SCAN run on antiperovskite Co4N finished: atomic volume = 10 Å³/atom
GGA-PBEsol run on MoCrPt6 in P4/mmm, +2% biaxial strain in the (100) plane finished: atomic volume = 15 Å³/atom
r²SCAN run on cubic perovskite SrFeO3, -1% biaxial strain in the (111) plane finished: calculated band gap = 0.0 eV; vs measured: SrFeO3 (Pm-3m): band gap = 0.0 eV (film, ellipsometry)
GGA-PBEsol run on Mn3Sn2O2 in R-3m finished: total magnetic moment per atom = 0.7 Bohr magnetons per atom
GGA-PBEsol run on B4P3Sb in Amm2 finished: bulk elastic modulus = 147 GPa
r2SCAN+rVV10 run on FePd2Ni5 in I4/mmm finished: total magnetic moment per atom = 0.9 Bohr magnetons per atom
GGA-PBEsol run on Ag3AsS4 in Pmn2_1, +2% biaxial strain in the (100) plane (remark: doubtful: the gap is so narrow that the bands may be inverted) finished: electron effective mass = 0.08 mₑ
GGA-PBEsol run on Cu3Co4Ag in Cm, on the lattice of Ir3Co4Ag finished: calculated band gap = 0.0 eV